- TaAgS3 (Pnma, No. 62): HSE06@PBE theoretical smallest direct gap 1.397 eV
- AlN(10-10) surface, 10.8 Å film: PBE+D3(BJ) theoretical smallest direct gap 2.704 eV [observed: bulk AlN (hexagonal, P63mc): band gap 5.9 eV (293 K)]
- MoSSe (P63mc, No. 186), sheet, 1 layer: PBE+D3(BJ) theoretical smallest direct gap 1.677 eV
- ZrO2, (001) film, about 14 Å thick, with S for the outermost O: PBE theoretical smallest direct gap 2.213 eV
- Rb2S(010) surface (Pnma, No. 62), 5.0 Å film: PBE0@PBE theoretical smallest direct gap 2.709 eV
- rock salt ScN(001) surface, 6.8 Å film: PBE theoretical smallest direct gap 0.182 eV [observed: bulk ScN (rock-salt, Fm-3m): smallest direct gap 2.1 eV]
- Janus SnSSe (P3m1, No. 156): PBE+D3(BJ) theoretical smallest direct gap 1.233 eV
- Ga4InAs5(100) surface (Imm2, No. 44), 4.1 Å film: HSEsol theoretical smallest direct gap 2.238 eV [observed: Ga0.8In0.2As (alloy, F-43m): band gap 1.13 eV (film, 300 K, direct; epitaxial single crystal on (100) GaAs, n = 1e17-1e18 cm-3, electroreflectance)]
- Rb2S3(100) surface (Cmc21, No. 36), 3.7 Å film: PBEsol theoretical smallest direct gap 1.810 eV
- A-type Lu2O3(10-11) surface, 8.1 Å film: vdW-DF-C09 theoretical smallest direct gap 3.531 eV [observed: bulk Lu2O3 (cubic, Ia-3): band gap 5.8 eV]
- GeSiO4(010) surface (Pc, No. 7), 14.1 Å film: PBE theoretical smallest direct gap 2.918 eV
- In3PAs2(100) surface (I-4m2, No. 119), 4.3 Å film: HSE06 theoretical smallest direct gap 2.248 eV [observed: bulk In3PAs2 (alloy, F-43m): band gap 0.7 eV (0 K, transmission edge and photoluminescence)]
- SnGe2O6 (C2/c), (001) surface, 10.6 Å film: HSE06 theoretical smallest direct gap 2.875 eV
- α-GeTe(11-20) surface (R3m, No. 160), 12.5 Å film: HSE06@PBE theoretical smallest direct gap 1.048 eV
- SiO2(010) surface (Pna21, No. 33), 14.3 Å film: PBE theoretical smallest direct gap 3.812 eV [observed: bulk SiO2 (P42/mnm): optical gap 8.75 eV (single crystal, 290 K, optical absorption threshold)]
- HfNF(001) surface (P-1, No. 2), 15.9 Å film: HSE06@PBE theoretical smallest direct gap 3.326 eV
- Cd2SbPS6 (Cm): HSEsol theoretical smallest direct gap 2.421 eV
- SnGe2SeTe2(11-20) surface (P3m1, No. 156), 8.3 Å film: PBE theoretical smallest direct gap 0.669 eV
- ZrAsBr (P3m1, No. 156), sheet, 1 layer: PBE+D3(BJ) theoretical smallest direct gap 1.770 eV
- ScInAlN3 (P3m1), (11-20) surface, 9.4 Å film: PBE theoretical smallest direct gap 0.424 eV
- InTe (P63/mmc, No. 194): HSE06@PBE theoretical smallest direct gap 0.827 eV [observed: InTe (P63/mmc): band gap 1.8 eV (film, 2 layers, scanning tunnelling spectroscopy)]
- Sb4Se3Te3 (Pm, No. 6): HSE06 theoretical smallest direct gap 0.367 eV
- Pb2SnS3(110) surface (I4/mmm, No. 139), 8.9 Å film: HSE06@PBE theoretical smallest direct gap 1.155 eV
- 4H-SiC(10-10) surface, 8.0 Å film, hydrogen-capped: HSE03 theoretical smallest direct gap 3.528 eV [observed: bulk SiC (3C, F-43m): smallest direct gap 6.0 eV (298 K)]